DFT results

compound  symmetry  case  functional  remark  result  experimental value
scission of surface-bound CH2N(CH2)NH2 into surface-bound CH2NCH2 and NH2 on Cu(111)  -  -  optB88-vdW//rev-vdW-DF2  the same calculation in rev-vdW-DF2 missed its lab check  activation barrier relative to the adsorbed reactant 0.77 eV  -
tetragonal (P42/nmc) HfO2 with Zr on 50% of the cation sites, with the dopants filling adjacent cation planes in turn, normal to the polar phase's a axis  -  stress-free, Hf16Zr16O64 cell  DFT-LDA  the same calculation in r2SCAN+rVV10 missed its lab check  relative energy (polar Pca2_1 phase = 0) 39.4 meV per formula unit  -
surface reaction cyclo[CH2CH2CHCHCH](ads) → CpH(ads) + H(ads) on Hf/N-terminated HfN(100)  -  -  optB88-vdW//rev-vdW-DF2  not checked against measurements; the program warned about an electronic state  ΔE_rxn (species adsorbed separately) -0.12 eV  -
interstitial B at the Σ3 (111)[1-10] symmetric tilt grain boundary in CsCl-type NiAl  -  one solute atom per 0.57 nm²  DFT (PBEsol)  not checked against measurements  E_seg,min (bulk interstitial reference in NiAl, negative = bound) -1.46 eV  -
V_O near the a-Al2O3/a-InGaZn4O7 interface  -  6.4 Å into the amorphous InGaZn4O7 from interface 1, total charge +2, reaction: H in the O vacancy + H on a nearby anion → the vacancy + H2  r2SCAN meta-GGA  one path at one site in one model; a doubtful saddle; no saddle lies above both ends; the products have a lower arrangement; not checked against measurements  Ea,rev 0.00 eV  -
a-HfO2 slab with 6.7 surface OH per nm²  -  reaction O-H* + Ru(EtCp)2 → O-Ru(EtCp)* + EtCpH (Ru(EtCp)2 = bis(ethylcyclopentadienyl)ruthenium) at a full inhibitor layer of 3-hexyne (bound by hexyne + H* → C6H11*; 2.5 per nm²), less one molecule per cell,, in-plane cell area 1.19 nm²  optB88-vdW//r2SCAN+rVV10  not checked against measurements; from a constrained structure, not a true saddle; one patch of a glass that a learned potential made  ETS relative to the separated reactants 0.94 eV; inhibitor-induced shift in transition-state energy (inhibited minus uninhibited surface, each at its best site) 0.54 eV  -
an isolated pair of neutral Zn and Ir atoms  -  lowest electronic state found, spin-unrestricted  scalar-relativistic LDA  unlike r2SCAN's  net number of unpaired electrons at 2 Å 1  -
SrPt3Al2  P6/mmm  -  RPBE  the lattice has imaginary phonons at 295 K in one or more functionals  lattice parameter a 5.7738 Å; unit-cell edge length c 3.9594 Å  a = 5.663, c = 3.894 Å (293 K, diffraction)